Simulation summary

When cubic ordered Cd₀.₂₅Zn₀.₇₅Se [P4̄3m, cubic] is calculated with HSE06 hybrid DFT, the volume per atom is 24.5 Å3/atom.

We ran DFT (PBEsol) on MgZn2WAs4 [I-42m] and found that its volume per atom is 23.4 Å3/atom.

When trigonal Zr₂TiS₂Se₄ [P3m1, trigonal] is calculated with r2SCAN+D3(BJ), the volume per atom is 23.4 Å3/atom.

When Mg2Al2S2Se3 [P-3m1] is calculated with PET-OMat-S+D3(BJ) (machine-learned potential), the volume per atom is 21.7 Å3/atom.

When rhombohedral InGa₂B₂As₅ [R3m, rhombohedral] (at 6 GPa) is calculated with HISS+SOC, the volume per atom is 18.6 Å3/atom.

We ran HISS on La2AsTe [P4/mmm] and found that its volume per atom is 31.6 Å3/atom.

When rhombohedral LiAgBiAsO₆ [R3, rhombohedral] is calculated with r2SCAN meta-GGA, the volume per atom is 12.8 Å3/atom.

When cubic WRu₂Zn [Fm3̄m, cubic] (at 5 GPa) is calculated with PET-OMat-S (machine-learned potential), the volume per atom is 14.1 Å3/atom.

We ran AM05 on monoclinic CdInGaSe₂Te₂ [C2, monoclinic] (uniaxially strained by -1.2% along [001]) and found that its volume per atom is 30.8 Å3/atom.

When cubic RhSn₂ [Fm3̄m, cubic] (+2% biaxial strain parallel to (001)) is calculated with HSE06 hybrid DFT, the volume per atom is 21.4 Å3/atom. In experiments on unstrained RhSn2 (I4/mcm), the volume is 19.37 Å³/atom (diffraction).

When hexagonal LaTlO₃ [P6₃/mmc, hexagonal] is calculated with SevenNet-0 (machine-learned potential), the volume per atom is 16.9 Å3/atom.

We ran MS-PBEl on orthorhombic NbV₃Ni₈ [Immm, orthorhombic] and found that its volume per atom is 11.7 Å3/atom.